Simulation summary

Calculations on magnesium sulfide (MgS) [P63/m] with r²SCAN+SOC yield a magnitude of the valence-band spin splitting of 0.00 meV, a linear spin-splitting coefficient for holes of 0.00 eV Å, a SOC-induced conduction-band spin splitting of 0.00 meV and a k-linear conduction-band spin-splitting coefficient of 0.00 eV Å. Calculations on LaCu6Al6 [Immm] with DFT-r2SCAN yield a bulk elastic modulus of 116 GPa. Calculations on Ba2CuRhO6 [C2/m] with DFT-r2SCAN yield a net magnetic moment μ of 0.40 μB per atom. With r²SCAN+rVV10, we obtain for C4H10Cl3N2O2U [P-1] a formation energy from the elements of -0.74 eV/atom. With DFT-r2SCAN, we obtain for Ca2Sc3S6 [C2/m] an optical dielectric constant (real part, 633 nm) of 4.8 and an imaginary permittivity ε″ at 633 nm of 0.33. Calculations on RbC4N5 [P21/c] with DFT-r2SCAN yield a Bader partial charge averaged over Rb sites of 0.91 e, a Bader partial charge averaged over C sites of 0.79 e and a Bader partial charge averaged over N sites of -0.81 e. Calculations on MgHf4Zn [P4/mmm] with DFT-r2SCAN yield a Zn quadrupolar coupling magnitude of 2.72 MHz and a highest nuclear quadrupole resonance frequency of zinc of 0.815 MHz. Measurements on LuNi2B2C (I4/mmm) find a Debye temperature of 360 K (calorimetric, specific heat). Calculations on lutetium nickel borocarbide (LuNi2B2C) [I4/mmm] with DFT-r2SCAN (remark: metallic, and in good metals electrons carry most of the heat) yield an electronic heat conductivity λe at room temperature by the Wiedemann–Franz–Lorenz law of 18 W/(m K), a Pugh's ratio B/G of 2.43, a longitudinal wave speed cL of 6.03 km s⁻¹, a speed of sound (transverse waves) of 3.11 km s⁻¹, an average acoustic velocity of 3.48 km s⁻¹, a Debye temperature θD of 475 K and a lower limit of lattice thermal conductivity of 1.4 W/(m K).